DFT results

formula  symmetry  method  theoretical VBM–CBM gap [eV]  measured
gypsum (CaSO4·2H2O)  -  hybrid DFT (HSE06)  7.77  -
Sr2OsH6  Fm-3m  hybrid DFT (HSE06)  3.69  -
sodalite (Al3Na4Si3O12Cl)  -  hybrid DFT (HSE06)  6.51  -
2H-SiC  P63mc  hybrid DFT (HSE06)  3.15  band gap 3.3 eV (2H)
hexagonal ScAgS2  P63mc  G0W0 with spin-orbit coupling  2.26  -
monoclinic AgLa2SBr5  Pm  DD-r2SCANH with spin-orbit coupling  4.48  -
ZnTe  -  hybrid DFT (HSE06)  2.24  band gap 2.3 eV (bulk)
HgSO4  Pmn21  hybrid DFT (HSE06)  3.19  band gap 4.13 eV (298 K, UV-Vis-NIR transmittance)
trigonal InSiHS  P-3m1  DD-RSH-CAM with spin-orbit coupling  1.85  -
high-temperature BaGeO3  -  r2SCAN+rVV10  4.35  -
monoclinic NaCsSb2Se4  P2/c  G0W0 with spin-orbit coupling  2.12  -
cubic CoK3F6  Fm-3m  r2SCAN+U  3.95  -
trigonal Y2CaPo3  P-3m1  DFT (PBEsol)  0.00  -
rhombohedral ZrAl3ZnN5  R3m  hybrid DFT (HSE06)  2.46  -
orthorhombic Sn3RbAs3  Pnma  hybrid DFT (HSE06)  0.98  -
cubic IrCa3Cl3  Pm-3m  hybrid DFT (HSE06)  2.49  -